First-principles data

[r²SCAN] Mg2PtSi (P63/mmc): ρ = 6.72 g cm⁻³, decomposition energy ΔEd (compound minus competing phases) = -17 meV per atom, cohesive energy per atom = 4.11 eV atom⁻¹, electronic density of states at the Fermi level N(EF) = 0.21 per eV per atom
[HSE] Mg₃P₂ (magnesium phosphide) (P-4m2, tetragonal): theoretical Eg^dir = 2.38 eV, ρ = 2.04 g cm⁻³; vs experiment: Mg3P2 (Ia-3): band gap 1.6 eV (approximate value); Mg3P2 (anti-Mn2O3 type, Ia-3): density 2.06 g/cm³ (298 K)
[r²SCAN] WC-type niobium mononitride: theoretical electronic band gap = 0.00 eV; vs experiment: NbN (Fm-3m): band gap 0 eV (a metal, no gap)
[r²SCAN] Ni₂InSb (Pmma, orthorhombic): electrical resistivity at 300 K = 9.4 μΩ-cm
[GGA-PBEsol] 1T-ZrTe2 (P-3m1): logarithmically averaged phonon energy ħω_log = 12.1 meV, intrinsic London penetration depth = 73 nm, clean-limit coherence length = 2947 nm, product λ⟨ω²⟩ of EPC constant and mean square phonon frequency = 78 meV²
[GW (G0W0 from r²SCAN)] LiPN2 (I-42d): theoretical electronic band gap = 5.94 eV
[r²SCAN] MoP4 (C2/c): localized surface plasmon resonance quality factor −ε1/ε2 at 532 nm = 0.00, 532 nm reflectivity = 43 %, T_vis (daylight, 10 nm thick film) = 30 %
[r²SCAN, from the optical spectrum] ScIrSb (Pnma, orthorhombic): plasma frequency of the conduction electrons = 3.55 eV
[time-dependent r²SCAN] Ba₃GeO (R-3c, rhombohedral): energy of the dominant peak in the electron energy-loss spectrum from time-dependent DFT = 26.0 eV
[r²SCAN, from the optical spectrum] AgCu2Se2 (P-421m): plasma frequency of the conduction electrons = 2.26 eV
[r²SCAN] SrCu₄Sb₂ (R-3m, rhombohedral): magnetic moment = 0.00 μB/atom
[r²SCAN+rVV10] Ra₂Pt₂Ag (Immm, orthorhombic): magnetic moment = 0.00 μB/atom
[Boltzmann equation in PET-MAD, on a structure that the potential relaxed and DFT didn't] SrAl₂GeO₆ (C2/m, monoclinic), temperature: 300: orientationally averaged κph at room temperature from the BTE with MLIP force constants = 11.45 W/m·K, κph at room temperature along the most thermally conductive direction, from the BTE using a machine learning potential (MLP) = 13.17 W/m·K, lattice thermal conductivity along the least conductive direction at room temperature (BTE, machine-learned potential) = 8.09 W/m·K, max/min LTC anisotropy at room temperature (MLIP-BTE) = 1.63, average isotopically pure lattice thermal conductivity at room temperature (BTE, machine-learning potential) = 11.61 W/m·K, average fractional linewidth Γ/ω at room temperature from the phonon BTE with an ML potential = 1.2 %
[r²SCAN] TaO2 (P21/c): ρ = 10.10 g cm⁻³, cohesive energy per atom = 7.36 eV atom⁻¹, electronic density of states at the Fermi level N(EF) = 0.066 per eV per atom; vs experiment: TaO2 (phase not stated): density 10 g/cm³ (tetragonal)
[r²SCAN] CaPd₃H₂ (P4/mmm, tetragonal): ρ = 8.22 g cm⁻³, decomposition energy ΔEd (compound minus competing phases) = 40 meV per atom, electronic density of states at the Fermi level N(EF) = 0.14 per eV per atom
[GGA-PBE] LiPd₂Ga₂ (P-3m1, trigonal): magnetic moment = 0.00 μB/atom